Simulation summary

We ran PBEsol on RbAuTe (P6_3/mmc) and found that its average volume per atom is 32.9 A^3/atom. Experimentally, RbAuTe (P63/mmc) has a volume of 32.81 Å³/atom (diffraction).
We ran PBEsol on A15 V3Sn (Pm-3n) and found that its average volume per atom is 14.7 A^3/atom. In experiments on V3Sn (Pm-3n), the volume is 14.99 Å³/atom (diffraction).